First-principles data

trigonal AgScMnCl₆ (P312, #149) / MACE-MPA-0 (machine-learned potential) / atomic volume 25.6 Å³/atom
β-molybdenum monoboride / GGA-PBEsol / atomic volume 10.2 Å³/atom [observed: MoB (I41/amd): volume = 10.23 Å³/atom (diffraction)]